DFT results

DFT (r2SCAN) predicts that GaIn4N5 (space group I4/m) (remark: without LO-TO splitting) has a maximum zone-center phonon frequency (no LO-TO splitting) of 553 cm-1.

HISS gives LaTa2Ir2 (space group Fmmm) an electronic density of states near the Fermi level (within about 0.4 eV) of 0.504 states/eV per atom.

DFT (r2SCAN) predicts that NaGaSe2 (space group R-3m) (on the lattice of InGaSe2) has an average distance from each atom to its closest neighbor of 2.800 Å and a mean bond length between the Na site and its 6 nearest neighbours of 3.060 Å.

r²SCAN+D3(BJ)-ATM predicts that KScTe2 (space group R-3m) (remark: without LO-TO splitting) has a maximum zone-center phonon frequency (no LO-TO splitting) of 243 cm-1.

DFT (PBEsol) gives Li3TaO4 (space group C2/m) (+1% biaxial strain in the (001) plane) an average volume per atom of 9 Å^3/atom. In experiments on unstrained Li3TaO4 (C2/c), the volume is 9.43 Å³/atom (293 K, diffraction).

PET-OMat-S (machine-learned potential) gives zinc gallium oxide (space group Imma) an average volume per atom of 11 Å^3/atom.

B1WC predicts that Ra2LaBiO6 (space group R-3) has a calculated band-gap energy of 3.5 eV.

PET-OMat-S+D3(BJ) (machine-learned potential) predicts that Ga3PAs2 (space group I-4m2) (remark: without LO-TO splitting) has a maximum zone-center phonon frequency (no LO-TO splitting) of 348 cm-1.

r²SCAN+D3(BJ)-ATM gives zinc-blende BP (space group F-43m) (+2% uniaxial strain along [110]) (remark: without LO-TO splitting) a maximum zone-center phonon frequency (no LO-TO splitting) of 825 cm-1. As measured, unstrained BP (zinc blende, F-43m) has a highest zone-centre phonon of 794 cm⁻¹ (300 K, Raman scattering).

hybrid DFT (HSE06) predicts that beta-trisilicon tetranitride (at 6 GPa) has a calculated smallest direct gap of 6.136 eV. Experimentally, Si3N4 (γ, spinel, Fd-3m) at ambient pressure has a band gap of 5.05 eV.

DFT (PBEsol) predicts that Au4Al3 (space group I4/mmm) has a frequency of the lowest Γ-point optical mode (negative values denote imaginary frequencies) of 40.58 cm-1.

HISS+SOC predicts that TaZr2Se6 (space group P-3m1) has a calculated band-gap energy of 0.0 eV.